First-principles data

1. ZrNi (Pnma, orthorhombic): r2SCAN meta-GGA mean Bader basin volume (Zr) 14.8 Å³, mean Bader basin volume (Ni) 18.3 Å³
2. WFe2 (Fd-3m, cubic): r2SCAN meta-GGA mean Bader basin volume (W) 16.3 Å³, mean Bader basin volume (Fe) 11.1 Å³
3. Ba2VF8 (C2/m): r²SCAN+U electrons per atom (filled shells, Ba 5p) 5.9, band centre from the valence band top (filled shells, Ba 5p) -10.65 eV, electrons per atom (filled shells, V 3d) 2.7, band centre from the valence band top (filled shells, V 3d) -4.27 eV, electrons per atom (filled shells, F 2p) 5.7, band centre from the valence band top (filled shells, F 2p) -3.74 eV
4. MnNiSi2 (P2_1, monoclinic): r2SCAN meta-GGA net magnetic moment 0.00 μB/atom
5. HfS3 (Cmcm, orthorhombic): r²SCAN+rVV10 calculated least direct gap with spin-orbit coupling 1.23 eV; vs expt.: HfS3 (monoclinic ZrSe3-type, P21/m): smallest direct gap 2.3 eV (nanostructure, UV-vis-NIR absorption)
6. LiSrPuBr6 (P-31c): r²SCAN+rVV10 distance to the next valence band of its spin 0.00 eV, distance to the valence top of the other spin 1.66 eV
7. glaserite-type Cs3NaMo2O8: r²SCAN shifted to the HSE06 gap refractive index at long wavelengths 1.78, electronic permittivity 3.17, refractive index at 589 nm 1.81, birefringence at long wavelengths 0.027, birefringence at 589 nm 0.028, Abbe number 37
8. Ti4Cr3Mn5 (Amm2): r2SCAN meta-GGA resistivity times mean free path along worst axis 47.6 ×10⁻¹⁶ Ω m²
9. MgNiSn4 (I4/mcm, tetragonal): r2SCAN meta-GGA wavelength (dip in reflectance) 700 nm, reflectance (dip in reflectance) 65 %
10. Ba2AuZn (R3m, rhombohedral): r²SCAN+rVV10 elastic constant (C11) 37.8 GPa, elastic constant (C12) 25.6 GPa, elastic constant (C13) 8.4 GPa, elastic constant (C33) 18.7 GPa, elastic constant (C44) 3.9 GPa, elastic constant (C14) 1.8 GPa
11. KOsH2Br8 (P-1, triclinic): r²SCAN+rVV10 volume 28.9 Å³/atom
12. SrBi2B4O10 (P-1, triclinic): r²SCAN shifted to the HSE06 gap + spin-orbit coupling refractive index at long wavelengths 1.92, electronic permittivity 3.68, refractive index at 589 nm 1.97, birefringence at long wavelengths 0.070, birefringence at 589 nm 0.077, Abbe number 27
13. BaMg5 (F-43m, cubic): r2SCAN meta-GGA interband ε2 (3 eV) 5.1, interband ε2 (5 eV) 1.5
14. Rb2MnI6 (Fm-3m): r²SCAN+U+rVV10 calculated band gap with spin-orbit coupling 0.00 eV
15. Hf4Ge2CN (P-3m1, trigonal): r2SCAN meta-GGA field gradient Vzz (Ge) -18.0 ×10²¹ V/m², field gradient's asymmetry (Ge) 0.00, quadrupole coupling size (Ge) 85.1 MHz, highest NQR line (Ge) 14.2 MHz, field gradient Vzz (C) 0.25 ×10²¹ V/m², field gradient's asymmetry (C) 0.00
16. Sb17S27 (P1, triclinic), antimony-121 Mössbauer spectra: r²SCAN+rVV10 mean isomer shift against InSb -5.50 mm/s
17. SrNbF7 (P2_1/m, monoclinic): r2SCAN meta-GGA bulk over shear modulus 1.91, longitudinal sound speed 4.74 km/s, transverse sound speed 2.63 km/s, mean sound speed 2.93 km/s, Debye temperature 370 K, minimum lattice thermal conductivity 1.0 W/(m K)
18. Ag3CuS2 (I41/a): r2SCAN meta-GGA electron density of states mass 0.54 m_e, effective density of conduction states at 300 K 9.9e+18 per cm³, distance to the next conduction band 0.00 eV, hole mass 1.3 m_e, hole density of states mass 6.3 m_e, effective density of valence states at 300 K 4e+20 per cm³
19. MgFeAlCr3O8 (P1): r²SCAN+U net magnetic moment 0.00 μB/atom
20. MgCd3O4 (Cmmm): r2SCAN meta-GGA distance to the next valence band 0.01 eV
21. Cs3Mn2Br7 (I4/mmm): r²SCAN+U+rVV10 shifted to the HSE06 gap onset of direct absorption at 1 per μm 4.79 eV, calculated onset above band gap 0.38 eV, onset of direct absorption at 10 per μm 5.09 eV, direct absorption at 589 nm 0.00 per μm, efficiency of an ideal solar cell 0.5 μm thick by direct absorption 0.0 %
22. Lu(NO3)(OH)2 (P21): r²SCAN+rVV10 energy above hull 0.0 meV/atom, cohesive energy 4.80 eV/atom, density 5.42 g/cm³
23. Sc4CuZn2Al (R-3m, rhombohedral): r2SCAN meta-GGA plasma frequency 3.74 eV, rms Fermi velocity 4.01 ×10⁵ m/s, resistivity times mean free path 15.0 ×10⁻¹⁶ Ω m², lowest plasma frequency 3.70 eV, highest plasma frequency 3.75 eV, resistivity times mean free path along best axis 14.8 ×10⁻¹⁶ Ω m²
24. CaAu2SnS4 (I222): r²SCAN+rVV10 nearest neighbours (Au–S) 2.32 Å, nearest neighbours (Sn–S) 2.43 Å, nearest neighbours (Ca–S) 2.81 Å
25. NiRhP (P-62m): r2SCAN meta-GGA shear modulus 56.0 GPa, Young's modulus 155 GPa, Poisson ratio 0.39, density 9.01 g/cm³, hydrostatic bulk modulus 227 GPa, universal anisotropy index 1.1
26. Ba2BiFeO5 (Cmc2_1, orthorhombic): r²SCAN+U mean Bader charge (Ba) 1.57 e, mean Bader charge (Bi) 1.78 e, mean Bader charge (Fe) 1.72 e, mean Bader charge (O) -1.33 e
27. C4H16Mn2N2O14P2 (P2_1/c, monoclinic): r²SCAN+U+rVV10 bulk modulus 36 GPa
28. La4AuIn3 (P4/mmm, tetragonal): r2SCAN meta-GGA resistivity times mean free path along worst axis 21.8 ×10⁻¹⁶ Ω m², spin polarisation of current -5 %
29. SrRh6Sn3Si (P-6m2, hexagonal): r2SCAN meta-GGA (remark: metallic, and in good metals electrons carry most of the heat) bulk over shear modulus 2.23, longitudinal sound speed 5.15 km/s, transverse sound speed 2.73 km/s, mean sound speed 3.05 km/s, Debye temperature 351 K, minimum lattice thermal conductivity 0.88 W/(m K)
30. Cu2HgSiTe3S (Cm, monoclinic): r²SCAN+rVV10 elastic constant (C46) -1.9 GPa
31. TlCuF4 (I4/mcm, tetragonal): r2SCAN meta-GGA net magnetic moment 0.10 μB/atom
32. Sc4HfCu5 (P4/mmm, tetragonal): r2SCAN meta-GGA mean Bader charge (Sc) 1.49 e, mean Bader charge (Hf) 1.33 e, mean Bader charge (Cu) -1.46 e